Calculated properties

LaBSe3 (Pna21) by r2SCAN meta-GGA -> electron mass (along c) 2.3 m_e, electron mass (along a) 2.5 m_e, electron mass (along b) 3.8 m_e
Sr₈V₆O₁₉ (C2) by r2SCAN+U -> electron mass (along [10−1]) 3.4 m_e, electron mass (along [101]) 12 m_e
TbCl₂F (C2/c) by r2SCAN meta-GGA -> electron mass (along b) 1.3 m_e, electron mass (at 4° from c) 1.9 m_e, electron mass (at 4° from the normal to the bc plane) 4.5 m_e
Cu₃Sb(PO₄)₄ (Pm) by r2SCAN meta-GGA -> electron mass (along a) 1.2 m_e, electron mass (along b) 26 m_e
Zn2SnSiAs4 (I-4) by r2SCAN meta-GGA -> electron mass (in the ab plane) 0.073 m_e, electron mass (along c) 0.099 m_e
rhombohedral samarium oxide fluoride by r2SCAN meta-GGA -> electron mass (in the ab plane) 0.83 m_e
C₂₀H₆F₁₂O₁₂S₄ (P1̄) by r2SCAN+rVV10 -> electron mass (at 9° from a) 7.4 m_e, electron mass (at 16° from the normal to the ac plane) 16 m_e
SrTiO₃ (strontium titanium oxide) (Imma) by r2SCAN meta-GGA -> electron mass (along a) 0.69 m_e, electron mass (along c) 0.69 m_e, electron mass (along b) 0.76 m_e; vs observed: SrTiO3 (Pm-3m): electron mass 1.5 mₑ (a cyclotron mass, at a low temperature, by quantum oscillations, on electron-doped single crystals), electron mass 1.8 mₑ (roughly, a density-of-states mass, at light doping, below 9 K, from the electronic specific heat, on Nb-doped single crystals)
WO₃ (tungstic oxide) (Pnma) by r2SCAN meta-GGA -> electron mass (along b) 0.28 m_e, electron mass (along a) 0.33 m_e, electron mass (along c) 0.35 m_e; vs observed: WO3 (P21/c): electron mass 0.9 m_e (298 K, approximate value)
Na₂SrHfS₄ (P2/m) by r2SCAN meta-GGA -> electron mass (along b) 0.29 m_e, electron mass (at 2° from [101]) 1.1 m_e, electron mass (at 3° from [10−1]) 6.1 m_e
Sr₄Zr₄O₁₁ (Pm) by r2SCAN meta-GGA -> electron mass (at 44° from c) 0.75 m_e, electron mass (at 44° from the normal to the bc plane) 1.1 m_e, electron mass (along b) 1.8 m_e
Cs₂HgO₂ (I4/mmm) by r2SCAN+rVV10 -> electron mass (in the ab plane) 1.3 m_e, electron mass (along c) 0.60 m_e
Ba₂YMnS₅ (Cmc2₁) by r2SCAN+rVV10 -> electron mass (along c) 2.1 m_e, electron mass (along a) 2.7 m_e, electron mass (along b) 5.9 m_e
Cs₂RhBr₄F₂ (I4/mmm) by r2SCAN+rVV10 -> electron mass (in the ab plane) 8.7 m_e, electron mass (along c) 5.7 m_e
Pr₃TaO₇ (Cmcm) by r2SCAN meta-GGA -> electron mass (along c) 0.97 m_e, electron mass (along a) 16 m_e, electron mass (along b) 40 m_e
Rb2OsBr2Cl4 (Fmmm) by r2SCAN+rVV10 -> electron mass (along a) 4.6 m_e, electron mass (along b) 5.4 m_e
C₁₀H₈N₂O₄S (P1̄) by r2SCAN+rVV10 -> electron mass (at 14° from [10−1]) 1.7 m_e, electron mass (at 15° from [1−10]) 4.3 m_e, electron mass (at 12° from [111]) 16 m_e
Cs₂SiIBr₅ (I4mm) by r2SCAN+rVV10 -> electron mass (in the ab plane) 0.48 m_e, electron mass (along c) 0.38 m_e
Au₂B₂Se₃S (C2) by r2SCAN meta-GGA -> electron mass (at 10° from a) 0.19 m_e, electron mass (along b) 0.22 m_e, electron mass (at 10° from the normal to the ab plane) 0.26 m_e
TlCrF₄ (C2/c) by r2SCAN+U -> electron mass (along b) 1.1 m_e, electron mass (along c) 1.2 m_e
C₆H₁₆In₂N₂Se₅ (C2/c) by r2SCAN+rVV10 -> electron mass (along c) 0.33 m_e, electron mass (normal to the bc plane) 33 m_e, electron mass (along b) 36 m_e
TaOI₂Br (C2/m) by r2SCAN+rVV10 -> electron mass (at 7° from the normal to the bc plane) 3.5 m_e, electron mass (at 7° from c) 5.5 m_e, electron mass (along b) 7.1 m_e
C14H8I2N4 (P21/c) by r2SCAN+rVV10 -> electron mass (along a) 2.0 m_e, electron mass (along b) 23 m_e
LaMgReO₆ (P312) by r2SCAN meta-GGA -> electron mass (in the ab plane) 1.5 m_e, electron mass (along c) 1.2 m_e
Na3AcS3 (R-3) by r2SCAN+rVV10 -> electron mass (in the ab plane) 0.40 m_e, electron mass (along c) 0.34 m_e
C15H13ClN4O2 (P-1) by r2SCAN+rVV10 -> electron mass (at 5° from [110]) 4.2 m_e, electron mass (at 26° from the normal to the bc plane) 7.2 m_e, electron mass (at 2° from the normal to the ab plane) 31 m_e
BaSrAm2O6 (P21/m) by r2SCAN meta-GGA -> electron mass (along b) 3.7 m_e, electron mass (at 21° from the normal to the ab plane) 4.6 m_e, electron mass (at 21° from a) 4.9 m_e
C₁₆H₃₈I₂N₄O₂ (P1̄) by r2SCAN+rVV10 -> electron mass (at 3° from [1−10]) 9.2 m_e
C₁₀H₈N₄O₁₄SYb₂ (C2/c) by r2SCAN+rVV10 -> electron mass (along b) 39 m_e
K4NiAs2 (R-3m) by r2SCAN+rVV10 -> electron mass (in the ab plane) 2.5 m_e, electron mass (along c) 2.9 m_e
Ba₃SrIrO₆ (R3̄c) by r2SCAN meta-GGA -> electron mass (in the ab plane) 4.3 m_e, electron mass (along c) 7.8 m_e
C5H3Ag2N3O5 (P21/c) by r2SCAN+rVV10 -> electron mass (along a) 18 m_e